Simulation summary

Within r2SCAN, Ba3In2O3Te3 (Imm2) is found to have a volume per atom of 29 A^3/atom.

NiAs-type BiPt was studied in PBEsol, where its volume per atom equals 23 A^3/atom. Experiment gives BiPt (P63/mmc) a volume of 22.13 Å³/atom (diffraction).

copper(II) bromide (P4/mmm, no. 123) was studied in GFN1-xTB (tight binding), where its volume per atom equals 29 A^3/atom. In the lab, CuBr2 (C2/m) shows a volume of 25.58 Å³/atom (293 K, diffraction).

YMn2O4 (I4_1/a, no. 88) was studied in SevenNet-l3i5 (machine-learned potential) (remark: not the ground state), where its volume per atom equals 12 A^3/atom.

baddeleyite-type hafnium oxide (-3% uniaxial strain parallel to [100]) was studied in PBE, where its volume per atom equals 12 A^3/atom. As measured, unstrained HfO2 (P21/c) has a volume of 11.53 Å³/atom (diffraction).

PtPdSi (F-43m, no. 216) (-3% uniaxial strain parallel to [001]) was studied in rev-vdW-DF2, where its volume per atom equals 16 A^3/atom.

magnesium sulfate (F-43m, no. 216) (P = 1.5 GPa) was studied in MACE-MPA-0 (machine-learned potential), where its volume per atom equals 20 A^3/atom. Experiment gives MgSO4 (Pnma) at ambient pressure a volume of 11.39 Å³/atom (300 K, diffraction).

IrCoSi4 (R-3m, no. 166) (P = 2 GPa) was studied in PBE, where its volume per atom equals 14 A^3/atom.

SnBiScTe4 (R3m, no. 160) was studied in rev-vdW-DF2, where its volume per atom equals 32 A^3/atom.

Within rigid-ion Morse (force field), SnGeSi2O8 (Imm2) is found to have a volume per atom of 10 A^3/atom.

TlAlPAs (Pmm2, no. 25) was studied in PET-OMAD-S (machine-learned potential), where its volume per atom equals 25 A^3/atom.

Within GFN1-xTB (tight binding), SnSi7C4Ge4 (P3m1, no. 156) (under biaxial strain of -0.8% in the (0001) plane) is found to have a volume per atom of 17 A^3/atom.

CuMg4As3 (P-6m2) (at 4 GPa) was studied in PBEsol, where its volume per atom equals 19 A^3/atom.

RuRhGa2 (Fm-3m, no. 225) was studied in MS2, where its volume per atom equals 13 A^3/atom.

TiPtSi (F-43m) was studied in PET-OMat-S (machine-learned potential), where its volume per atom equals 17 A^3/atom.

PdAuSn2 (P-3m1, no. 164) (+1% uniaxial strain parallel to [0001]) was studied in CHGNet 0.3.0 (machine-learned potential), where its volume per atom equals 22 A^3/atom.

zinc-blende boron phosphide was studied in GFN1-xTB (tight binding), where its volume per atom equals 12 A^3/atom. Experimentally, it has a volume of 11.68 Å³/atom (diffraction).

Pb3ZrTi2O9 (Pm, no. 6) (under biaxial strain of +1.2% in the (001) plane) was studied in MACE-MPA-0+D3(BJ) (machine-learned potential), where its volume per atom equals 14 A^3/atom.

Within PET-MAD-S 1.6 (machine-learned potential), GeSi2N4 (Pm) (+0.8% biaxial strain in the (001) plane) is found to have a volume per atom of 11 A^3/atom.

Within LDA, α-gallium nitride (+2% uniaxial strain parallel to [1-100]) is found to have a volume per atom of 12 A^3/atom. When unstrained GaN (P63mc) is measured, the volume is 11.52 Å³/atom (diffraction).

Within r2SCAN, Ge2TiSnO6 (I4mm) (at 6 GPa) is found to have a volume per atom of 12 A^3/atom.

Within PBE, Co3NiSiGe (Pm, no. 6) (under biaxial strain of +4.5% in the (010) plane) is found to have a volume per atom of 12 A^3/atom.

Pd2AgCu (Fm-3m, no. 225) was studied in EAM (force field), where its volume per atom equals 15 A^3/atom.

ordered Ga0.5Al0.5P (P3m1, no. 156) was studied in CHGNet 0.3.0+D3(BJ) (machine-learned potential), where its volume per atom equals 20 A^3/atom.